DFT results

Crystal & Symmetry & System & Functional & Remark & Result & experiment \\
\hline
Ag10Zn2AsP & I4/mmm & - & HSE06 & - & density of states within about 0.4 eV of the Fermi level 0.234 states/eV per atom; highest zone-centre vibration of the computed cell 243.6 cm⁻¹; energy of mixing from Ag5ZnP and Ag5ZnAs in the P4/mmm structure 0.143 meV/atom & - \\
Pt1 V7 (100) & I4/mmm, No. 139 & 6.3 Å film & HSE06 & - & calculated band gap 0.0 eV & - \\
Ga1 P1 & - & - & HSE06 & - & calculated widest gap near the Fermi level 2.355 eV; calculated gap between filled and empty levels 2.355 eV & band gap = 2.26 eV (cubic, 300 K) \\
Mg2Rh5CoB2 & P4/mbm & Zn substituting for Mg, 1 in 8 & r²SCAN+rVV10 & - & density of states within about 0.4 eV of the Fermi level 0.406 states/eV per atom; spin polarisation near the Fermi level -22.48 %; net spin moment of the cell 12.45 μB; largest spin moment on one atom 2.320 μB & - \\
Al3 In1 P2 Sb2 & R3m, No. 160 & Se substituting for Sb (next to 4 Al), 1 in 8 & HSE06 & - & calculated widest gap near the Fermi level 1.141 eV; calculated gap between filled and empty levels 0.000 eV & - \\
B1 HfN & - & Zr substituting for Hf, 1 in 27 & PET-MAD-S 1.6 (machine-learned potential) & - & substitution energy -0.2 eV & - \\
Nb1 O8 Ti1 W2 (010) & Imm2, No. 44 & 6.9 Å film & PBEsol & - & work function 5.2 eV & - \\
Ag1 Cd1 In1 S3 (010) & Cm, No. 8 & 4.1 Å film & PBEsol & - & calculated smallest direct gap 1.543 eV & - \\
O9 Ti5 & P$\bar{1}$, No. 2 & In substituting for Ti (site 1 of 6), 1 in 10 & PBEsol & - & substitution energy 4.1 eV & - \\
Al4 Ti2 Y1 & I4/mmm, No. 139 & - & BLYP & - & density of states within about 0.2 eV of the Fermi level 1.047 states/eV per atom & - \\
Mg2 Sr3 & P4/mbm, No. 127 & Ba substituting for Sr (4-fold site), 1 in 18 & PBEsol & - & density of states within about 0.4 eV of the Fermi level 1.068 states/eV per atom & - \\
CaMgAg5 & I-4m2 & (100) surface, 7.1 Å film & PBEsol & doubtful & density of states within about 0.2 eV of the Fermi level 0.295 states/eV per atom & - \\
Ga3 La2 Sn1 Zn4 & C222, No. 21 & Zr substituting for La, 1 in 6 & PBEsol & - & density of states within about 0.4 eV of the Fermi level 0.279 states/eV per atom & - \\
Hf1 Pt2 S10 Ta2 & P$\bar{1}$, No. 2 & Cl substituting for S (next to 1 Hf and 2 Ta), 1 in 20 & HSE06+D3(BJ) & doubtful: the cell isn't fully relaxed & density of states within about 0.4 eV of the Fermi level 0.129 states/eV per atom & - \\
Rh3 Sr2 Zn1 & R$\bar{3}$m, No. 166 & neutral missing Zn atom, 24-atom cell, from the pure elements & r2SCAN & - & defect formation energy 2.3 eV & - \\
Pd7Pb8 & P2/m & - & PET-MAD-S 1.6 (machine-learned potential) & - & shear modulus (Hill average) 23.42 GPa; Young's modulus (Hill average) 63.73 GPa; highest zone-centre vibration of the computed cell 169.1 cm⁻¹; Poisson's ratio (Hill average) 0.361; longitudinal speed of sound in a polycrystal 2.993 km/s; transverse speed of sound in a polycrystal 1.398 km/s & - \\
O6 Pb1 Ra1 Te1 (11$\bar{2}$0) & P312, No. 149 & 5.5 Å film & HSE06 & - & electron affinity 4.6 eV & - \\
Ca3ZnPS2Cl & Immm & - & SevenNet-0 (machine-learned potential) & doubtful: the cell and its end members may not have kept one structure & energy of mixing from Ca4PS2Cl and Zn4PS2Cl in the I4/mmm structure 12.76 meV/atom & - \\
Ag3 Ge1 Mg4 (11$\bar{2}$0) & R$\bar{3}$m, No. 166 & 11.6 Å film & HSE06 & - & density of states within about 0.2 eV of the Fermi level 0.301 states/eV per atom & - \\
Ca1 O3 Ru1 & Pnma, No. 62 & - & SevenNet-0 (machine-learned potential) & - & volume 12 Å³/atom & volume = 11.29 Å³/atom (diffraction) \\
Ag4 La5 Y1 & P4/mmm, No. 123 & - & PBEsol & - & bulk modulus 49 GPa & - \\
SrLa4Mg & P4/mmm & - & r2SCAN & - & lattice constant a 3.836 Å; lattice constant c 15.53 Å; density 4.852 g/cm³; mean distance to the nearest neighbour 3.605 Å; mean distance from Sr to its 12 nearest neighbours 4.026 Å & - \\
Hf1 Sn1 Te2 & P4mm, No. 99 & - & r²SCAN+rVV10 & doubtful: the cell and its end members may not have kept one structure & energy of mixing from HfTe and SnTe in the P4/nmm structure 218.1 meV/atom & - \\
Ag1 Cu1 Hf1 In1 & - & (110) film, about 14 Å thick, with Pd for the outermost Ag & HSE06 & - & density of states within about 0.2 eV of the Fermi level 0.300 states/eV per atom & - \\
Ge1 Si4 Sn3 & Pmm2, No. 25 & Co substituting for Si (site 3 of 3), 1 in 16 & r2SCAN & - & lattice constant a 4.129 Å; lattice constant b 8.220 Å; lattice constant c 5.907 Å; mean distance from the doped site to its 4 nearest neighbours 2.335 Å; change in volume per atom -1.701 % & - \\
Ir1 Pt3 Sb8 & R$\bar{3}$, No. 148 & - & LDA & doubtful: it includes the strain energy of another functional's geometry & energy of formation -0.5 eV/atom & - \\
Ga5AlAs4Sb2 & Pmm2 & - & HISS & - & calculated widest gap near the Fermi level 1.442 eV; calculated gap between filled and empty levels 1.442 eV & - \\
Co1 Pd1 Si1 (100) & P4/nmm, No. 129 & 10.5 Å film & BEEF-vdW & - & net moment 0.1 μB/atom & - \\
tetragonal SrTiO$_{3}$ & I4/mcm, No. 140 & Bi substituting for Sr, 1 in 8 & TPSS & doubtful: it includes the strain energy of another functional's geometry & substitution energy 5.4 eV & - \\
Cu1 In1 Ni2 & I4/mmm, No. 139 & - & r2SCAN & - & lattice constant a 3.877 Å; lattice constant c 6.894 Å; density 9.479 g/cm³; mean distance to the nearest neighbour 2.594 Å; shortest distance between two atoms 2.594 Å & - \\
Mn1 P2 Rb2 S6 (010) & P2$_{1}$/c, No. 14 & 18.3 Å film & HSE06 & - & ionization energy 5.2 eV & - \\
FrCdCl3 & Pm-3m & Li substituting for Cd, 1 in 8 & r2SCAN & doubtful & net spin moment of the cell 1 μB & - \\